First-principles data

When FeCoB2 in Pmc21, no. 26 (double counting: fixed, kelvin: 600) is calculated with r²SCAN+DMFT at 600 K with a fixed double counting, paramagnetic, the paramagnetic DMFT band gap is 0.0 eV.
When Fe5SiB2 in I4/mcm (u: 6.6, j: 1.05, double counting: fixed, kelvin: 600) is calculated with r²SCAN+DMFT at 600 K with U = 6.6 eV, J = 1.05 eV and a fixed double counting, paramagnetic, the paramagnetic DMFT band gap is 0.0 eV, the maximum persistent local magnetic moment along one axis in the paramagnetic state (DMFT) is 1.18 μB and the largest unscreened (instantaneous) local moment along one axis within DMFT is 2.11 μB. Experiment gives Fe5SiB2 (I4/mcm) a band gap of 0 eV (metallic, no gap).
When Co6GaGe in P4/mmm (double counting: fixed, kelvin: 600) is calculated with r²SCAN+DMFT at 600 K with a fixed double counting, paramagnetic, the paramagnetic DMFT band gap is 0.0 eV.